First-principles data

| Crystal | Space group | System | Method | Mean atomic volume [Å³/atom] | observed |
|---|---|---|---|---|---|
| rock-salt zirconium carbide | - | treated as non-magnetic | r2SCAN meta-GGA | 13.1 | ZrC (Fm-3m): volume 12.98 Å³/atom (298 K, diffraction) |
| rhombohedral Y₃AsO₆ | R3̄ | - | r2SCAN meta-GGA | 14.3 | - |
| chalcopyrite copper gallium sulfide | - | - | r2SCAN meta-GGA | 18.6 | volume 18.75 Å³/atom (diffraction) |
| cubic ordered Sn₀.₁₂₅Ge₀.₈₇₅F₄ | I4̄3m | - | optB86b-vdW | 16.0 | - |
| monoclinic LaAl₃O₆ | C2/c | - | r2SCAN meta-GGA | 13.1 | - |
| tetragonal SrMgAsF | P4/nmm | - | r2SCAN meta-GGA | 20.8 | - |
| Zn2Ga2O5 | R3m | - | r2SCAN meta-GGA | 10.9 | - |
| monoclinic MnGa₂I₈ | C2/m | - | r²SCAN+U+rVV10 | 39.0 | - |
| cubic Zr₆Ru₇Ga₁₆ | Fm3̄m | - | r2SCAN meta-GGA | 16.1 | - |
| Ba2NiScPO3 | P4/nmm | - | DFT (PBEsol) | 16.7 | - |
| BaAl4Se7 | Pc | - | DFT (PBEsol) | 25.9 | volume 25.32 Å³/atom (93 K, diffraction) |
| orthorhombic Sc₃AsN | Cmcm | - | r2SCAN meta-GGA | 16.4 | - |
| marcasite-type osmium diantimonide | - | - | r²SCAN+rVV10 | 21.5 | volume 20.95 Å³/atom (diffraction) |
| monoclinic FeZr₃₂Te₃₁ | Cm | - | r2SCAN meta-GGA | 24.7 | - |
| tetragonal TiGeSb | P4/nmm | - | r²SCAN+rVV10 | 18.6 | volume 18.76 Å³/atom (295 K, diffraction) |
| NaSrBi2 | P4/mmm | - | r²SCAN+rVV10 | 30.9 | - |
| orthorhombic potassium perchlorate | Pnma | - | r²SCAN+rVV10 | 14.3 | volume 14.80 Å³/atom (120 K, diffraction) |
| orthorhombic In₂SnO₅ | Pnma | - | r2SCAN meta-GGA | 12.6 | - |
| orthorhombic CsTbCdTe₃ | Cmcm | - | r²SCAN+rVV10 | 37.0 | volume 37.03 Å³/atom (293 K, diffraction) |
| monoclinic MoMn₂P₁₂ | C2/c | - | r2SCAN meta-GGA | 14.5 | - |
| cubic antiperovskite Mg₃AsN | - | - | r2SCAN meta-GGA | 14.9 | - |
| monoclinic Mg₁₇AgAl₁₁ | Cm | - | r2SCAN meta-GGA | 19.6 | - |
| orthorhombic TiNb₂Mo | Immm | - | r2SCAN meta-GGA | 17.1 | - |
| monoclinic TlV₂Te₄ | C2/m | - | r²SCAN+rVV10 | 29.1 | - |